Computed values

DFT-r2SCAN gives As2 Cu8 P1 in Immm, #71 a ρλ figure of merit along the worst transport axis of 21.0 ×10⁻¹⁶ Ω m².

r2SCAN+rVV10 gives HgSnBi2 in Pmmn a calculated band gap with SOC of 0.00 eV.

DFT-r2SCAN gives O4 Sr1 Te1 in P2/c, #13 an E_above_hull of 69 meV per atom, a cohesive energy of 4.46 eV/atom, a density ρ of 5.29 g cm⁻³ and a heat of formation with spin-orbit effects included of -1.882 eV/atom.

DFT-r2SCAN gives Sc13Ni2 in P-1 a Sc 3d projected DOS at the Fermi level (states/eV per Sc atom) of 0.91 and a Ni 3d projected DOS at the Fermi level (states/eV per Ni atom) of 0.27.

Experiment gives Ge1 Rb2 Se3 (C2/m) a volume of 33.99 Å³/atom (diffraction). r2SCAN+rVV10 gives Ge1 Rb2 Se3 in P-1, #2 a mean atomic volume of 33.5 Å^3/atom.

r2SCAN shifted to the HSE06 gap predicts that Ca1 O12 Pt2 Sr7 in R32, #155 has a real part of the refractive index at 589 nm with the electric field perpendicular to c of 2.06 and an index of refraction for c-polarized light (589 nm) of 2.11.

DFT-r2SCAN gives Pt2 Sc2 Si3 in Cmcm, #63 an absorptive part of the interband relative permittivity at 3 eV of 15 and an absorptive part of the interband relative permittivity at 5 eV of 10.

r2SCAN+U predicts that ZnFe2AsO4 in C2/c has a dNN(Zn–O) of 1.87 Å, a dNN(Fe–O) of 2.01 Å and a dNN(As–O) of 2.12 Å.

DFT-r2SCAN predicts that Pt2 Se2 Y7 in Imm2, #44 has a dNN(Y–Pt) of 2.86 Å and a dNN(Y–Se) of 2.99 Å.

DFT-r2SCAN gives PaMnFeP2 in I-4m2 a ρλ figure of merit along the worst transport axis of 44.4 ×10⁻¹⁶ Ω m².

DFT-r2SCAN gives Ca1 Sn1 Sr1 Zn1 in F-43m, #216 a total DOS at the Fermi energy calculated with SOC of 0.06 per eV per atom.

DFT-r2SCAN gives CaMg2Zn6 in Immm an unscreened intraband plasma energy of 5.77 eV, a lowest bare plasma energy over all polarisations of 5.36 eV, a lowest-energy plasmon of 11.50 eV, a LSPR quality factor −ε′/ε″ (λ = 633 nm) of 0.84, a solar absorptivity of the opaque material of 25 % and a VLT (10 nm film) of 20 %.

DFT-r2SCAN predicts that La2Zn2Ge in C2/m has a density of states at the Fermi level of 0.65 per eV per atom.

DFT-r2SCAN gives YScPd4Zn2 in R-3m a ρλ figure of merit along the worst transport axis of 15.3 ×10⁻¹⁶ Ω m².

r2SCAN with spin–orbit coupling gives Cs3 Hg2 Rb1 Sn2 in Pm, #6 a spin splitting of the valence band of 5 meV, a valence-band spin-splitting constant of 0.11 eV Å, a conduction-band spin splitting of 30 meV and a conduction-band spin-splitting coefficient α of 0.22 eV Å.

r2SCAN+rVV10 predicts that Ce1 I6 K2 in R-3, #148 has a VBM-referenced center of mass of the occupied I 5p partial DOS of -1.01 eV.

r2SCAN+rVV10 predicts that C14H12O2 in P-1, #2 has an average electron effective mass of 6.30 mₑ.

r2SCAN+rVV10 gives C20H17ClN2O4 in P1 an average electron effective mass of 18.00 mₑ.

DFT-r2SCAN gives Nb5Cr4Ru in P4/mmm an unscreened intraband plasma energy of 5.28 eV, a lowest bare plasma energy over all polarisations of 4.33 eV, a lowest-energy plasmon of 11.08 eV, a solar absorptivity of the opaque material of 39 %, a VLT (10 nm film) of 12 % and a hyperbolic bandwidth of 0.00 eV.

DFT-r2SCAN gives Ho1 In1 Pt4 in F-43m, #216 a density of states at the Fermi level of 0.58 per eV per atom.

r2SCAN+U predicts that Li2V2(PO4)3 in P21/c has an effective mass of holes in the b direction of 7.0 mₑ and a valence-band hole effective mass at an angle of 5° to c of 31 mₑ.

r2SCAN+rVV10 gives Br5 Pa1 in P2_1/c, #14 a dNN(Pa–Br) of 2.64 Å.

DFT-HSE06 gives Rh2Sn3S3 in R-3 a calculated lowest direct bandgap of 1.08 eV, a calculated band gap with SOC of 1.01 eV and a calculated lowest direct energy gap with spin–orbit effects of 1.09 eV.

DFT-r2SCAN gives Ti2CrRh9 in P4/mmm a modulus of rigidity of 141 GPa, a Young's modulus E of 355 GPa, a ν of 0.26, a density ρ of 10.8 g cm⁻³, an inverse volume compressibility of 246 GPa and a universal anisotropy of 0.49.